{"formula": "Fe4Co3Ni", "sg": "Im-3m", "xc": "PBE", "elastic modulus C44 [GPa]": 121.8, "largest on-site spin moment [μ_B]": 2.743}
{"formula": "Mg2HgS2Se", "sg": "Cm", "case": "on the lattice of Cd2HgS2Se", "xc": "HSE06@PBE", "calculated electronic band gap [eV]": 2.4}
{"formula": "Na4Mg2CS2", "sg": "P4/mmm", "xc": "r2SCAN", "calculated electronic band gap [eV]": 0.0}
{"formula": "HfZr2TiO8", "sg": "P2/m", "case": "+2% biaxial strain parallel to (001), zero out-of-plane strain", "xc": "PBE0", "calculated electronic band gap [eV]": 4.5}
{"formula": "Zn6SeTe5", "sg": "P3m1", "xc": "TASK", "reciprocal of the direction-averaged inverse hole effective mass [m_0]": 0.291}
{"formula": "Cu2MnSnO4", "sg": "I-42m", "xc": "PBE+U", "net spin moment [Bohr magnetons per atom]": 0.6}
{"formula": "Cu2ScPd", "sg": "P4/mmm", "xc": "PBEsol", "electronic density of states near the Fermi level (within about 0.2 eV) [states/eV per atom]": 0.839, "mean Fermi velocity ⟨vF⟩ [10⁵ m/s]": 3.067}
{"formula": "Ce2Pt2CdPb", "sg": "Cm", "case": "+1.5% (001) biaxial strain", "xc": "PBE", "a [Å]": 12.50, "b lattice parameter [Å]": 4.602, "length of lattice vector c [Å]": 5.332, "calculated density [g/cm3]": 10.86, "average distance from each atom to its closest neighbor [Å]": 2.841, "d_min(Ce–first shell) [Å]": 2.796}
{"formula": "ordered Sn0.5Ge0.5O2", "sg": "P2/c", "xc": "r2SCAN", "average volume per atom [A^3/atom]": 10}
{"formula": "BeGeS3", "sg": "R3m", "case": "-2.4% (0001) biaxial strain", "xc": "LDA", "calculated electronic band gap [eV]": 0.3}
{"formula": "HfSi2N4", "sg": "R3m", "case": "-3% biaxial strain parallel to (11-20), zero out-of-plane strain", "xc": "PBE", "reciprocal of the direction-averaged inverse hole effective mass [m_0]": 1.011}
{"formula": "Mg2CdZnO4", "sg": "C2/m", "case": "+1% (100) biaxial strain", "xc": "CHGNet 0.3.0 (machine-learned potential)", "average volume per atom [A^3/atom]": 11}
{"formula": "WMoS3Se", "sg": "P3m1", "case": "+2% biaxial strain parallel to (0001), zero out-of-plane strain", "xc": "rev-vdW-DF2", "calculated Eg (direct) [eV]": 0.737}
{"formula": "RbF", "case": "2D slab, at the lattice parameters of CsF", "xc": "r2SCAN", "calculated Eg (direct) [eV]": 5.583}
{"formula": "ScPbPCl2", "sg": "P-6m2", "xc": "LDA", "conduction-band effective mass [m_0]": 0.41}
{"formula": "MoGePt", "sg": "I4mm", "xc": "PBEsol", "mean Fermi velocity ⟨vF⟩ [10⁵ m/s]": 4.488}
{"formula": "Pt6PbSb", "sg": "P4/mmm", "case": "+1.5% strain applied along the [110] axis", "xc": "PBEsol", "electronic density of states near the Fermi level (within about 0.2 eV) [states/eV per atom]": 0.581}
{"formula": "SnSe2", "case": "2D slab, biaxial strain ε∥ = -1.2%", "xc": "PBE", "electron affinity [eV]": 5.2}
{"formula": "PbSnO2", "sg": "Pma2", "case": "+2% biaxial strain in the (001) plane", "xc": "LDA (VWN)", "remark": "doubtful: the k-points may have missed a band edge, or a crossing of bands", "calculated electronic band gap [eV]": 1.6}
{"formula": "Be4CuAl", "sg": "F-43m", "case": "-4.5% biaxial strain in the (110) plane", "xc": "CHGNet 0.3.0 (machine-learned potential)", "strain energy Es [meV per atom]": 20.93, "average in-plane stress (σxx + σyy)/2 (tensile > 0) [GPa]": -7.951}
{"formula": "MgGeN2", "sg": "R3m", "case": "under 10 GPa", "xc": "r2SCAN", "calculated Eg (direct) [eV]": 0.871, "experiment": "MgGeN2 (Pna21): band gap = 4.28 eV (film, optical transmittance)"}
{"formula": "BN", "sg": "P63/mmc", "case": "+2.4% (0001) biaxial strain", "xc": "non-SCC DFTB+LJ (tight binding)", "calculated electronic band gap [eV]": 3.4, "experiment": "unstrained BN (hexagonal, P63/mmc): band gap = 5.97 eV (bulk)"}
{"formula": "In5N2P3", "sg": "Cm", "xc": "r2SCAN", "electronic density of states near the Fermi level (within about 0.2 eV) [states/eV per atom]": 0.071}
{"formula": "Na2PdF6", "sg": "Fm-3m", "xc": "LDA", "average volume per atom [A^3/atom]": 12}